First-principles data

DFT (PBEsol) gives Fe3GaSi2 (space group P6/mmm, hexagonal) a formation enthalpy of -0.38 eV/atom. DFT (PBEsol) predicts that the (001) surface plane of La2InO2 (space group I4/mmm, tetragonal) has an electron work function of 3.56 eV. r²SCAN+rVV10 gives beta-Mg3Sb2 a V/N of 29.2 Å^3/atom. Measurements on Mg3Sb2 (P-3m1) find a volume of 26.18 Å³/atom (diffraction). r²SCAN+rVV10 gives the (100) surface plane of PaHfTc2 (space group Fm-3m, cubic) a γ_surf of 2.14 J m⁻².